First-principles data

PBE gives Sn2RbCsBr6 [P4/mmm] ((100) biaxial strain, ε = +3%) (remark: doubtful) an E_strain of 9.673 meV/atom.
PBEsol gives FeMgSrH6 [F-43m] a volume of 9.1 Å3/atom.
r2SCAN predicts that SiGe [P2/c] (remark: doubtful) has a mean Fermi velocity ⟨v_F⟩ of 11.21 10⁵ m/s.
PBE gives Nb2LiNaO6 [R3] a formation enthalpy of -2.53 eV atom⁻¹.
PBE predicts that AlInSc2O6 [R3] (remark: without LO-TO splitting) has a highest Γ-point phonon frequency of 628 cm^-1.
revPBE+D3 predicts that monoclinic SnCu2S3 has a formation enthalpy of -0.42 eV atom⁻¹. In experiments on SnCu2S3 (Cc), the formation enthalpy is -264 kJ/mol, or -0.456 eV per atom (from its formation enthalpy from sulphides).
PBEsol predicts that CaNa [P4/mmm] has a volume of 38.2 Å3/atom.
PBE predicts that GeZr2O6 [C2] has an electron effective mass of 0.72 m₀.